Simulation summary

When KAuC2 (space group P4/mmm, No. 123) is calculated with DD-RSH-CAM, the calculated widest gap near the Fermi level is 3.642 eV and the calculated gap between filled and empty levels is 3.642 eV.
When P substituting for S in CdHgC4N4S4 (space group I-4) (8.33% P) is calculated with HSE06 hybrid DFT (remark: doubtful), the calculated widest gap near the Fermi level is 1.854 eV. As measured, undoped CdHgC4N4S4 (I-4) has a band gap of 3.27 eV.